DFT results

Hg6S3SeTe2 [P3m1] (on the lattice of Cd6S3SeTe2) was studied in HSEsol, where its calculated band-gap energy equals 0.00 eV.

monoclinic TaNb₅Mo₆Al₄ [C2] (-1.2% equibiaxial strain in (001)) was studied in r2SCAN meta-GGA, where its atomic volume equals 16.0 Å3/atom.

Within vdW-DF-cx, rhombohedral SnZnSSe [R3m] is found to have an effective mass of electrons of 0.50 m0.

Within revTPSS, monoclinic TiSiO₄ (titanium orthosilicate) [P2] (+1.2% equibiaxial strain in (001)) (remark: doubtful) is found to have a reciprocal of the direction-averaged inverse hole effective mass of 2.056 m0.

A nanosheet of VPBr (ε_biax = +2% in plane) was studied in DFT (PBEsol) (remark: doubtful), where its E_vac − E_F equals 4.18 eV.

orthorhombic NbMo [Cmmm] ((001) biaxial strain, ε_∥ = -3%, ε_⊥ = 0) was studied in MACE-MPA-0 (machine-learned potential) (remark: without LO-TO splitting), where its highest-frequency Γ mode without LO–TO splitting equals 279 cm⁻¹.

gamma-TiCu [P4/nmm] was studied in DFT (PBEsol), where its atomic volume equals 13.8 Å3/atom. Experimentally, it has a volume of 14.22 Å³/atom (diffraction).

rhombohedral Al₂AsP [R3m] ((112̄0) biaxial strain, ε_∥ = +1.5%, ε_⊥ = 0) was studied in DFT (PBE), where its calculated band-gap energy equals 1.38 eV.

Within DFT (PBEsol), cubic HoPtBi [F4̄3m] (remark: not the ground state) is found to have a calculated band-gap energy of 0.00 eV.

Within DFT (PBEsol), a nanosheet of ZrSnS₄ (uniaxial strain of +3% in the sheet plane, transverse to the shortest primitive vector) is found to have an a-axis length of 3.613 Å, a b-axis length of 6.569 Å, a mean nearest-neighbour (NN) spacing of 2.543 Å, an out-of-plane distance between the outermost atoms of 2.883 Å, a shortest Zr nearest-neighbour distance of 2.542 Å and a longest Zr bond length in the first coordination shell of 2.642 Å.

orthorhombic Sc₂In₂AlN₅ [Imm2] was studied in DFT (PBE), where its calculated minimum direct band gap equals 1.391 eV.

AlGe2TaO6 [Fm-3m] was studied in r2SCAN meta-GGA, where its calculated minimum direct band gap equals 2.374 eV.

cubic LaPbAlZrO₆ [F4̄3m] was studied in HSE03, where its calculated band-gap energy equals 4.41 eV.

ZrTa2Mo3C6 [P2/m] was studied in PET-MAD-S 1.6 (machine-learned potential), where its softest optical mode frequency at q = 0 (negative if unstable) equals -66.09 cm⁻¹.

Within r²SCAN+D3(BJ), hexagonal YTaP₂Cl₂ [P6̄m2] is found to have a heat of formation of -0.41 eV per atom.

Within DFT (PBE), rhombohedral Ge₉Si [R3m] (+1.5% equibiaxial strain in (101̄0)) is found to have an atomic volume of 24.0 Å3/atom.